Simulation summary

With r2SCAN+rVV10, we obtain for chalcopyrite-type CuN2P a lattice thermal conductivity in its best direction at 300 K by the Boltzmann equation in r2SCAN of 19.32 W/(m K).
Calculations on Nd2Sb (I4/mmm, No. 139) with r2SCAN+rVV10 yield a volume of 30 Å³ per atom. As measured, Nd2Sb (I4/mmm) has a volume of 29.85 Å³/atom (298 K, diffraction).